Calculated properties

| compound | space group | method | remark | result | experiment |
|---|---|---|---|---|---|
| tetragonal EuRh4As3 | P4/mmm | r²SCAN | - | maximum on-site magnetic moment 6.82 μ_B; saturation magnetization 0.58 T; abs(P(EF)) 17 %; energetic preference for ferromagnetism over the lowest-lying alternative ordering 3 meV per magnetic atom | - |
| Na2CrMoS4 | P2/m | r²SCAN | - | maximum on-site magnetic moment 2.77 μ_B; saturation magnetization 0.00 T; energetic preference for ferromagnetism over the lowest-lying alternative ordering -52 meV per magnetic atom | - |
| CsMn2F6 | Imma | r2SCAN+U | - | maximum on-site magnetic moment 4.08 μ_B; saturation magnetization 0.70 T; energetic preference for ferromagnetism over the lowest-lying alternative ordering 9 meV per magnetic atom | - |
| MnCo3Ge2 | Immm | r²SCAN | - | maximum on-site magnetic moment 3.37 μ_B; saturation magnetization 1.02 T; abs(P(EF)) 54 %; energetic preference for ferromagnetism over the lowest-lying alternative ordering 92 meV per magnetic atom | - |
| trigonal LiMnSe2 | P3m1 | r2SCAN+rVV10 | - | maximum on-site magnetic moment 3.90 μ_B; saturation magnetization 0.49 T; abs(P(EF)) 100 %; energetic preference for ferromagnetism over the lowest-lying alternative ordering 12 meV per magnetic atom | - |
| orthorhombic NiCrO4 | Cmcm | PBE | - | maximum on-site magnetic moment 1.40 μ_B; saturation magnetization 0.00 T; energetic preference for ferromagnetism over the lowest-lying alternative ordering -40 meV per magnetic atom | - |
| orthorhombic BaMn2O3 | Immm | r²SCAN | - | maximum on-site magnetic moment 3.91 μ_B; saturation magnetization 0.00 T; energetic preference for ferromagnetism over the lowest-lying alternative ordering -129.9 meV per magnetic atom | ordered moment 4.7 μB (for Mn, roughly, at 3 K, by neutron diffraction, on a powder) |
| Gd3ScS6 | P21/m | PBE | - | maximum on-site magnetic moment 6.91 μ_B; saturation magnetization 0.00 T; energetic preference for ferromagnetism over the lowest-lying alternative ordering -3 meV per magnetic atom | - |
| orthorhombic Na4CuNiS4 | I222 | r²SCAN | - | maximum on-site magnetic moment 1.42 μ_B; saturation magnetization 0.00 T; energetic preference for ferromagnetism over the lowest-lying alternative ordering -24 meV per magnetic atom | - |
| NaGd2ScS5 | Cmcm | PBE | - | maximum on-site magnetic moment 6.86 μ_B; saturation magnetization 0.00 T; energetic preference for ferromagnetism over the lowest-lying alternative ordering -2.8 meV per magnetic atom | - |
| UIrSi | Cmcm | r²SCAN | - | maximum on-site magnetic moment 2.02 μ_B; saturation magnetization 0.00 T; abs(P(EF)) 0.0 %; energetic preference for ferromagnetism over the lowest-lying alternative ordering -58 meV per magnetic atom | - |
| tetragonal Rb3Eu2H7 | I4/mmm | PBE | - | maximum on-site magnetic moment 6.56 μ_B; saturation magnetization 0.60 T; abs(P(EF)) 100 %; energetic preference for ferromagnetism over the lowest-lying alternative ordering 0.0 meV per magnetic atom | - |
| monoclinic Mn2OsO6 | C2 | r²SCAN | the magnetic order is undecided | maximum on-site magnetic moment 3.34 μ_B; saturation magnetization 0.00 T | - |
| rhombohedral Fe5AlSi2 | R-3m | r²SCAN | - | maximum on-site magnetic moment 2.73 μ_B; saturation magnetization 0.00 T; abs(P(EF)) 0.0 %; energetic preference for ferromagnetism over the lowest-lying alternative ordering -6.4 meV per magnetic atom | - |
| monoclinic CrTcF8 | C2/c | r²SCAN | - | maximum on-site magnetic moment 1.69 μ_B; saturation magnetization 0.00 T; energetic preference for ferromagnetism over the lowest-lying alternative ordering -9 meV per magnetic atom | - |
| orthorhombic Gd6Cu2Al | Immm | r²SCAN | - | maximum on-site magnetic moment 7.28 μ_B; saturation magnetization 0.00 T; abs(P(EF)) 0.0 %; energetic preference for ferromagnetism over the lowest-lying alternative ordering -9 meV per magnetic atom | - |
| orthorhombic Ti3FeB5 | Amm2 | r²SCAN | the magnetic order is undecided | maximum on-site magnetic moment 2.22 μ_B; saturation magnetization 0.18 T; abs(P(EF)) 25 %; energetic preference for ferromagnetism over the lowest-lying alternative ordering 0.0 meV per magnetic atom | - |
| FeV3S6 | P6322 | r²SCAN | - | maximum on-site magnetic moment 3.17 μ_B; saturation magnetization 0.00 T; abs(P(EF)) 0.0 %; energetic preference for ferromagnetism over the lowest-lying alternative ordering -42 meV per magnetic atom | - |
| orthorhombic Mn2ZrSe4 | Cmmm | r2SCAN+rVV10 | - | maximum on-site magnetic moment 4.33 μ_B; saturation magnetization 0.00 T; energetic preference for ferromagnetism over the lowest-lying alternative ordering -78 meV per magnetic atom | - |
| orthorhombic MnFeSi | Pnma | r²SCAN | the magnetic order is undecided | maximum on-site magnetic moment 2.62 μ_B; saturation magnetization 1.59 T; abs(P(EF)) 23 %; energetic preference for ferromagnetism over the lowest-lying alternative ordering 2 meV per magnetic atom | - |
| monoclinic KFe2Co2As4 | P2/m | r²SCAN | the magnetic order is undecided | maximum on-site magnetic moment 2.52 μ_B; saturation magnetization 0.00 T; abs(P(EF)) 0.0 % | - |
| AgF3 | R-3c | r²SCAN | - | maximum on-site magnetic moment 0.47 μ_B; saturation magnetization 0.00 T; energetic preference for ferromagnetism over the lowest-lying alternative ordering -23 meV per magnetic atom | - |
| tetragonal CsFeRuAs2 | P4/nmm | r²SCAN | - | maximum on-site magnetic moment 2.90 μ_B; saturation magnetization 0.00 T; abs(P(EF)) 0.0 %; energetic preference for ferromagnetism over the lowest-lying alternative ordering -365 meV per magnetic atom | - |
| orthorhombic CsCoF4 | Cmcm | r2SCAN+U | - | maximum on-site magnetic moment 3.06 μ_B; saturation magnetization 0.00 T; energetic preference for ferromagnetism over the lowest-lying alternative ordering -118 meV per magnetic atom | - |
| Sr2FeRhO6 | P-6m2 | r²SCAN | - | maximum on-site magnetic moment 2.03 μ_B; saturation magnetization 0.00 T; energetic preference for ferromagnetism over the lowest-lying alternative ordering -12 meV per magnetic atom | - |
| rhombohedral Ca4CoO5 | R-3m | r2SCAN+U+rVV10 | - | maximum on-site magnetic moment 2.64 μ_B; saturation magnetization 0.00 T; energetic preference for ferromagnetism over the lowest-lying alternative ordering -23 meV per magnetic atom | - |
| orthorhombic NbMnAs | Pnma | LDA | the magnetic order is undecided | maximum on-site magnetic moment 0.92 μ_B; saturation magnetization 0.26 T; abs(P(EF)) 53 %; energetic preference for ferromagnetism over the lowest-lying alternative ordering 4 meV per magnetic atom | - |
| tetragonal Mn6PtGa | P4/mmm | r²SCAN | - | maximum on-site magnetic moment 3.91 μ_B; saturation magnetization 0.75 T; abs(P(EF)) 24 %; energetic preference for ferromagnetism over the lowest-lying alternative ordering -206 meV per magnetic atom | - |
| orthorhombic Mn3Co3B2 | Amm2 | r²SCAN | - | maximum on-site magnetic moment 3.30 μ_B; saturation magnetization 1.95 T; abs(P(EF)) 26 %; energetic preference for ferromagnetism over the lowest-lying alternative ordering 20 meV per magnetic atom | - |
| CoS | F-43m | r2SCAN+rVV10 | - | maximum on-site magnetic moment 2.45 μ_B; saturation magnetization 0.93 T | - |
| monoclinic CoMnO(AsO4) | C2/c | r²SCAN | - | maximum on-site magnetic moment 3.25 μ_B; saturation magnetization 0.00 T; energetic preference for ferromagnetism over the lowest-lying alternative ordering -13 meV per magnetic atom | - |
| monoclinic CuMnF4 | C2/m | PBE | - | maximum on-site magnetic moment 3.78 μ_B; saturation magnetization 0.61 T; abs(P(EF)) 100 %; energetic preference for ferromagnetism over the lowest-lying alternative ordering 24 meV per magnetic atom | - |